Simulation summary

formula; space group; case; functional; remark; result; expt.
Au3Li; P4/mmm; on the lattice of Au3Zn; PET-OMAD-S (machine-learned potential); without LO-TO splitting; highest phonon wavenumber at q = 0 (without LO–TO splitting) 378 1/cm; -
face-centered cubic iridium; -; -2.25% uniaxial strain along [111]; GFN1-xTB (tight binding); -; V/N 15.1 Å^3/atom; unstrained Ir (Fm-3m): volume 14.15 Å³/atom (diffraction)
zinc-blende CdTe; F-43m; -2% biaxial strain in the (110) plane; DFT-PBEsol; without LO-TO splitting; highest phonon wavenumber at q = 0 (without LO–TO splitting) 147 1/cm; unstrained CdTe (F-43m): highest zone-centre phonon 141 cm⁻¹ (Raman scattering)
Mg2ZrO4; C2/m; -; DFT-r2SCAN; -; directionally averaged hole effective mass (harmonic mean) 0.995 m0; -
V6Mo; R-3; -3% biaxial strain in the (0001) plane; DFT-PBEsol; doubtful; E(ε) − E(0) 12.46 meV atom⁻¹; -
monoclinic AgZnPd10; C2/m; -; DFT-r2SCAN; -; "ρ 11.45 g/cm^3; mean distance to the closest neighbouring atom 2.715 angstrom; a-axis lattice constant 9.149 angstrom; b 8.279 angstrom; c-axis lattice parameter 4.803 angstrom; interaxial angle β in the conventional cell 99.36 °"; -
KRbTeSe; P3m1; -; MGGAC; -; directionally averaged hole effective mass (harmonic mean) 1.396 m0; -
trigonal ordered PtS0.5Se1.25Te0.25; P3m1; +1.5% biaxial strain in the (0001) plane; r²SCAN+D3(BJ); -; relative change in the (0001) interplanar spacing -3.018 %; -
CdI2-type VI2; P-3m1; -; r²SCAN+D3(BJ); -; "a-axis lattice constant 4.084 angstrom; c-axis lattice parameter 6.707 angstrom; ρ 5.223 g/cm^3; mean distance to the closest neighbouring atom 2.846 angstrom; average distance between I and its 3 nearest neighbours 2.846 angstrom"; a = 4.058, c = 6.753 Å (CdI2 type), density 5000 kg/m³ (hexagonal)
BaAlGaSe4; Ama2; +3% uniaxial strain along [001]; DFT-r2SCAN; -; "lowest optical-branch frequency at the BZ center (negative for an imaginary mode) 37.24 1/cm; orientationally averaged electronic relative permittivity εr,∞ 4.993; polarization-averaged long-wavelength refractive index 2.234"; -
BaSiO3; R-3m; -1.5% uniaxial strain along [1-100]; DFT-PBEsol; -; V/N 11.6 Å^3/atom; -
Na2AgTlBr6; R3; -; DFT-r2SCAN; -; me* 0.46 m0; -